crystal, space group, case, method, remark, result, expt.
ZrNI, P4/nmm, -, rev-vdW-DF2, -, mh* (harmonic average over directions) 0.449 m_0, -
Zr2TiVS8, P-3m1, -, r²SCAN, -, highest spin magnetic moment among all atomic sites 1.341 μB, -
Pd₂CaSb, No. 62, "Ta substituting for Ca, sublattice concentration 1/8", r²SCAN, -, substitution energy E_sub 3.13 eV, -
Sc₂Y₂O, No. 123, "neutral Sc antisite on the Y site, supercell size: 30 atoms, reference: pure elements", HSE, doubtful: it includes the strain energy of another functional's geometry, formation enthalpy 0.32 eV, -
Ag₅Sc, No. 123, "Li substituting for Ag (next to 9 Ag and 1 Sc), sublattice concentration 1/20", HSE, doubtful: it includes the strain energy of another functional's geometry, substitution energy E_sub -0.40 eV, -
MoW₂Ta₃, No. 123, "(110) face, t_film = 6.8 Å", SCAN+rVV10, doubtful: it includes the strain energy of another functional's geometry, γ_surf 3.36 J/m2, -
Zn₂PdAg₃Ca₄, No. 5, -, optB88-vdW, -, electronic density of states near the Fermi level (within about 0.4 eV) 0.529 states/eV per atom, -
SnGe₅S₄Se₈, -, 2D sheet, DFT-LDA, -, CBM depth below vacuum 5.87 eV, -
Nb2GaC MAX phase, P63/mmc, "Cd substituting for Ga, 1 in 8", r²SCAN, -, electronic density of states near the Fermi level (within about 0.4 eV) 0.390 states/eV per atom, -
Cr₃W₅N₈, No. 156, -, BEEF-vdW, -, electronic density of states near the Fermi level (within about 0.4 eV) 0.491 states/eV per atom; spin polarization near the Fermi level 21.60 %; highest spin magnetic moment among all atomic sites 1.920 μB, -
HfCu₂S₃, No. 11, -, SevenNet-l3i5 (machine-learned potential), -, lowest optical-branch frequency at the BZ center (negative for an imaginary mode) 47.88 cm-1, -
InYBi₂O₆, No. 7, -, TPSSh, -, median optical excitation energy 7.196 eV, -
Ag3Al, -, "(11-20) film, about 9 Å thick", vdW-DF3-opt2, -, electronic density of states near the Fermi level (within about 0.2 eV) 0.317 states/eV per atom, -
Ir₈Nb, No. 139, "(110) face, t_film = 17.4 Å", r2SCAN+SOC, doubtful: it includes the strain energy of another functional's geometry, γ_surf 2.96 J/m2, -
Mn₂CaNP, No. 63, -, GGA-PBEsol, without LO-TO splitting, highest phonon wavenumber at q = 0 (without LO–TO splitting) 743 cm-1, -
Rh₆SrGeAs₃, No. 187, "Sb substituting for As, sublattice concentration 1/9", r2SCAN+SOC, doubtful: it includes the strain energy of another functional's geometry, substitution energy E_sub 0.48 eV, -
h-Al₂Ti, -, "Zr substituting for Ti, sublattice concentration 1/12", r²SCAN, -, electronic density of states near the Fermi level (within about 0.4 eV) 0.440 states/eV per atom, -
Al₂₅Te₂P₂₇, No. 44, intermediate pair, r2SCAN+D3(BJ)-ATM, doubtful, pair interaction energy (negative = attractive) -0.258 eV, -
TiAu4, I4/m, "(100) surface, 12.9 Å film", r2SCAN+SOC, -, electronic density of states near the Fermi level (within about 0.2 eV) 0.518 states/eV per atom, -
AcNaTe₂, -, "(112̄0) slab, around 9 Å thick, {110} surface in the parent cubic setting", HSEsol, -, CBM depth below vacuum 2.62 eV, -
CdRbSbCl₆, No. 149, -, GGA-PBEsol, -, atomic volume 32.3 Å³/atom, -
CdHf₅Si₄, No. 74, long dopant–dopant distance, HISS, doubtful: it includes the strain energy of another functional's geometry, pair interaction energy (negative = attractive) 0.564 eV, -
CuAgSr₆, No. 163, "Pt substituting for Ag, sublattice concentration 1/4", HSE, -, electronic density of states near the Fermi level (within about 0.4 eV) 0.740 states/eV per atom, -
InAlCdO₄, No. 74, -, r²SCAN, -, CBM effective mass 0.26 m_0, -
SnCu₂MgSe₄, No. 31, "(110) face, t_film = 10.6 Å", r²SCAN, -, CBM depth below vacuum 4.07 eV, -
rutile GeO2, P42/mnm, -, r²SCAN, -, a 4.414 angstrom; c-axis length 2.878 angstrom; ρ 6.197 g cm⁻³; average nearest-neighbor distance ⟨dNN⟩ 1.881 angstrom; mean nearest-neighbour (NN) distance of germanium for a coordination number of 6 1.891 angstrom, "a = 4.396 Å (298 K, X-ray powder diffraction), density = 6.239 g/cm³ (tetragonal, 298 K)"
Ti₃Zr₂Ge₄, No. 14, "(100) face, t_film = 13.0 Å", SOGGA, -, work function 4.70 eV, -
Sn₂MgNa₆, No. 12, "(010) face, t_film = 10.9 Å", SOGGA, doubtful: it includes the strain energy of another functional's geometry, γ_surf 0.38 J/m2, -
Bi₃Hf₂Cu, No. 115, "Pd substituting for Cu, sublattice concentration 1/4", r2SCAN+SOC, doubtful: it includes the strain energy of another functional's geometry, substitution energy E_sub -0.90 eV, -
ordered Cd₀.₄Zn₀.₆S, No. 8, "P substituting for S (next to 4 Zn), sublattice concentration 1/15", r²SCAN, -, a 6.821 angstrom; b 19.95 angstrom; c-axis length 3.927 angstrom; mean dopant–neighbour distance over the 4 closest atoms 2.326 angstrom; volumetric strain based on volume per atom 0.110 %, -
Lu2FeS4, Fd-3m, "Se substituting for S, 1 in 16", r²SCAN, doubtful: the cell isn't fully relaxed, electronic density of states near the Fermi level (within about 0.4 eV) 0.155 states/eV per atom; spin polarization near the Fermi level -99.42 %; total spin moment per cell 16 μB; highest spin magnetic moment among all atomic sites 3.495 μB, -
CdK₂Rb₂P₂, No. 166, "(112̄0) face, t_film = 14.5 Å", GGA-PBEsol, -, γ_surf 0.27 J/m2, -